{"compound": "L12 Fe3Ga", "method": "r²SCAN-L", "V/N [Å³/atom]": 12.1, "experiment": "volume 12.45 Å³/atom (diffraction)"}
{"compound": "monoclinic Bi2I2STe", "space_group": "No. 6", "system": "2D sheet, 2 monolayers", "method": "HISS+SOC", "remark": "doubtful", "IP [eV]": 6.68}
{"compound": "Ru3Ta", "system": "(0001)-oriented film, thickness ~9 Å, Al replacing the outermost Ru atoms", "method": "r²SCAN", "work function Φ [eV]": 4.36}
{"compound": "monoclinic Al5As2P2Sb", "space_group": "No. 8", "system": "(010) slab, 8.0-Å-thick slab", "method": "HSE06", "conduction band minimum below the vacuum level [eV]": 4.08}
{"compound": "orthorhombic In6Mg5Sr", "space_group": "No. 65", "method": "PBEsol", "bulk modulus B_0 [GPa]": 40}
{"compound": "rhombohedral CoGe2PdSi2", "space_group": "No. 160", "system": "tin replacing silicon (4-fold site), substituted fraction x = 1/8", "method": "SG4", "DOS within ~0.4 eV of E_F [states/eV per atom]": 0.340}
{"compound": "tetragonal Au2MnPd9", "space_group": "No. 123", "system": "zinc replacing gold, substituted fraction x = 1/4", "method": "PBEsol+DMFT", "maximum PM-phase persistent d-shell moment [μB]": 3.961, "max. d-shell μ_inst [μB]": 4.038}
{"compound": "cubic Al2FeMn", "space_group": "No. 225", "method": "PBEsol", "formation enthalpy [eV atom⁻¹]": -0.27}
{"compound": "rhombohedral O8Pd3Sb", "space_group": "No. 166", "system": "neutral hydrogen interstitial defect, 24-atom supercell", "method": "MS-B86bl", "DOS within ~0.4 eV of E_F [states/eV per atom]": 0.272}
{"compound": "monoclinic F4H4O2RbV", "space_group": "No. 15", "system": "neutral hydrogen monovacancy (site 2 of 2), 24 atoms per supercell, pure elements as reference", "method": "PBEsol", "E_form [eV]": 0.72}
{"compound": "monoclinic FMoO4Sc", "space_group": "No. 12", "system": "(001) slab, 14.8-Å-thick slab", "method": "HISS", "IP [eV]": 10.92}
{"compound": "monoclinic Pb3SSeTe", "space_group": "No. 12", "system": "(100) slab, 13.0-Å-thick slab", "method": "MS-B86bl", "conduction band minimum below the vacuum level [eV]": 3.50}
{"compound": "Mg2CoZn3", "space_group": "R-3m", "system": "neutral Mg-on-Zn antisite, 24-atom cell", "method": "PBEsol+SOC", "DOS within ~0.4 eV of E_F [states/eV per atom]": 0.472}
{"compound": "trigonal MgO3Zn2", "space_group": "No. 156", "system": "lithium replacing zinc (site 4 of 4), substituted fraction x = 1/16", "method": "rev-vdW-DF2", "theoretical width of the largest electronic gap close to E_F [eV]": 1.489, "theoretical occupied-unoccupied gap [eV]": 0.000, "experiment": "MgO3Zn2 (alloy, P63mc): band gap 3.99 eV (film, optical transmission)"}
{"compound": "orthorhombic O2Sr", "space_group": "No. 71", "system": "(110) slab, 9.1-Å-thick slab", "method": "HISS", "theoretical minimum direct energy gap [eV]": 5.308}
{"compound": "Mn2Ga2Sn", "space_group": "P-3m1", "system": "(0001) surface, 14.9 Å film", "method": "LDA", "work function Φ [eV]": 4.78}